Simulation summary

1. CO2 (space group Pa-3): r²SCAN+rVV10 volume per atom 13 Å³ per atom; vs measured: volume 14.82 Å³/atom (150 K, diffraction)
2. cubic ordered Zr₀.₅Ti₀.₅Co (space group Fm-3m, cubic), -1.6% biaxial strain in the (111) plane: GGA-PBEsol volume per atom 14 Å³ per atom
3. rhombohedral sulfur (space group R-3, rhombohedral), at 1.5 GPa: r²SCAN+rVV10 volume per atom 21 Å³ per atom; vs measured: S (R-3) at ambient pressure: volume 24.10 Å³/atom (diffraction)
4. cubic LaHg₂Cd (space group Fm-3m, cubic): PET-MAD-S 1.6 (machine-learned potential) volume per atom 25 Å³ per atom
5. tetragonal ordered MgSe₀.₅S₀.₅ (space group P-4m2, tetragonal), -3% uniaxial strain along [100]: mBEEF volume per atom 24 Å³ per atom
6. Rb2PbTe2 (space group Ibam), -0.75% biaxial strain in the (001) plane: GGA-PBEsol volume per atom 45 Å³ per atom
7. tetragonal indium bismuthide (space group P4/nmm, tetragonal), +1.5% biaxial strain in the (100) plane: GGA-PBEsol volume per atom 30 Å³ per atom; vs measured: unstrained InBi (P4/nmm): volume 29.88 Å³/atom (diffraction)
8. cubic CmPt₂ (space group Fd-3m, cubic), at 6 GPa: HSE volume per atom 18 Å³ per atom